DFT results

Experiment gives unstrained Ge3N4 (P31c) a = 8.202, c = 5.941 Å (powder). Experiment gives unstrained Ge3N4 (α, P31c) a density of 5.25 g/cm³.
Q: What does GGA-PBE give for Ge3N4 (space group P31c) (-1% uniaxial strain along [0001])?
A: The a-axis length is 8.316 Å, the unit-cell parameter c is 5.940 Å, the theoretical density is 5.114 g/cm³, the mean nearest-neighbour distance is 1.846 Å, the minimum first-shell distance around Ge is 1.838 Å and the longest Ge–X distance (X = first-shell neighbor) is 1.863 Å.

Task: estimate the GGA-PBEsol result for HfZr3Ti2N6 (space group Cm, #8) ((001) biaxial strain, ε_∥ = +1%, ε_⊥ = 0).
Answer: mean nearest-neighbour distance 2.190 Å, minimum first-shell distance around Ti 2.110 Å and longest Ti–X distance (X = first-shell neighbor) 2.257 Å

Task: estimate the PBE+D3(BJ) result for HfZrS2Se2 (space group P-3m1, #164) ((0001) biaxial strain, ε_∥ = +2%, ε_⊥ = 0).
Answer: E_strain 8.249 meV/atom and average in-plane normal stress (+ tensile, − compressive) 2.850 GPa

Q: What does PET-MAD-S 1.6 (machine-learned potential) give for KAgI2 (space group P-3m1, #164)?
A: The V/N is 35.2 Å³ per atom.

Task: estimate the GW (G₀W₀@PBE) result for SnSi2O6 (space group C2, #5).
Answer: calculated E_g^dir 6.432 eV

Q: What does MACE-MPA-0 (machine-learned potential) give for In4PBi3 (space group Amm2, #38)?
A: The V/N is 29.0 Å³ per atom.

Q: What does PET-OMat-S (machine-learned potential) give for hcp Ag (space group P63/mmc) (+2.4% biaxial strain in the (10-10) plane, other dimensions held)?
A: The lowest zone-center optical phonon frequency (negative if imaginary) is 57.15 cm⁻¹.

Q: What does WC give for Ti4CrAlN2 (space group P-6m2, #187) (+0.5% [0001] uniaxial strain)?
A: The net magnetization is 0.30 μ_B/atom.

Q: What does PET-MAD-S 1.6 (machine-learned potential) give for LaSc2S4Br (space group P4/mmm)?
A: The bulk modulus is 54 GPa.

Experimentally, CdS (P63mc) has a C44 of 15 GPa (hexagonal, class 6mm), a Poisson's ratio of 0.38 (hexagonal, polycrystal, 293 K), a longitudinal speed of sound of 4.5 km/s (single crystal, 300 K, piezoelectrically active mode), a transverse speed of sound of 1800 m/s, or 1.8 km/s (hexagonal, point group 6mm, single crystal, shear mode) and a Debye temperature of 219 K (wurtzite, 0 K).
Task: estimate the PET-OMat-S (machine-learned potential) result for wurtzite CdS.
Answer: elastic modulus C44 15.57 GPa, Poisson's ratio ν_H in the Hill approximation 0.352, longitudinal sound velocity v_l (polycrystalline) 4.080 km s⁻¹, polycrystalline transverse sound velocity 1.951 km s⁻¹ and elastic Debye temperature θ_D 220.0 K

Task: estimate the GGA-PBE result for KFe2As2 (space group I4/mmm).
Answer: V/N 19.9 Å³ per atom

Q: What does r²SCAN give for Y3Sc2AlN6 (space group Cm) (+1.6% biaxial strain in the (100) plane)?
A: The E_strain is 7.040 meV/atom and the average in-plane normal stress (+ tensile, − compressive) is 5.520 GPa.